According to r²SCAN+rVV10, Ba2Ca2BiAsO in I4mm (at 600 K) has a median group velocity of heat-carrying phonons along the direction of highest thermal conductivity of 1.9 km/s and a median τph (heat carriers, highest-κ direction) of 5.8 ps.

According to r²SCAN + SOC, CB electrons in C5H12CuIN2S in P-1 has a S at carrier concentration 1e+18 cm⁻³ and T = 900 K of -757 μV/K, a S at carrier concentration 1e+19 cm⁻³ and T = 900 K of -559 μV/K, a S at carrier concentration 1e+20 cm⁻³ and T = 900 K of -361 μV/K and a S at carrier concentration 1e+21 cm⁻³ and T = 900 K of -168 μV/K.

At the r²SCAN+rVV10 level, gamma-In2Se3 (remark: without LO-TO splitting) shows a highest-frequency Γ mode without LO–TO splitting of 230 cm⁻¹. In the lab, In2Se3 (3-layer polytype, R3m) shows a highest zone-centre phonon of 250 cm⁻¹ (295 K, micro-Raman).

According to PBEsol + SOC, YPt4Au in F-43m has a λ of 0.73, a relative contribution of the three lowest phonon branches to λ of 53 %, a superconducting transition temperature of 1.9 K, a Tc^aniso of 2.0 K, a Tc (McMillan) of 2.2 K and a Tc (Allen-Dynes) of 2.3 K.